- AlW2Si3 (space group P4mm, no. 99): HSE03 calculated energy band gap 0.0 eV
- trigonal AgC2N3 (space group P3121), +2% uniaxial strain along [1-100]: PBEsol+D3 calculated energy band gap 3.3 eV
- HfCu2MgTe4 (space group I-42m, no. 121): B3PW91 calculated energy band gap 2.1 eV
- Cs4SSe (space group P4/mmm, no. 123): DD-RSH-CAM calculated energy band gap 3.7 eV
- WNbSiC3 (space group P3m1, no. 156), +1.6% biaxial strain in (10-10), no Poisson relaxation: HSE06 calculated energy band gap 0.0 eV
- SnSi3 (space group R3m), -0.8% biaxial strain in the (0001) plane: WC (remark: doubtful: the gap is so narrow that the bands may be crossed or inverted) calculated energy band gap 0.1 eV
- AlGa2NP2 (space group Imm2, no. 44), under biaxial strain of -2% in the (001) plane: HSE06 calculated energy band gap 1.0 eV
- HgCl3 (space group C2, no. 5): DD-r²SCANH calculated energy band gap 5.0 eV
- AuTa (space group P4/mmm, no. 123): HSE06 calculated energy band gap 0.0 eV
- zirconium molybdate (space group C2/c, no. 15), -1.5% [001] uniaxial strain: PBEsol calculated energy band gap 2.9 eV
- Ti4S5Te3 (space group P3m1, no. 156), -1.2% [11-20] uniaxial strain: LDA calculated energy band gap 0.0 eV
- ZrS2 (space group R-3m), +3% biaxial strain in the (0001) plane, other dimensions held: r²SCAN0 calculated energy band gap 2.7 eV [experimental value: unstrained ZrS2 (1T octahedral layered, P-3m1): band gap 1.68 eV]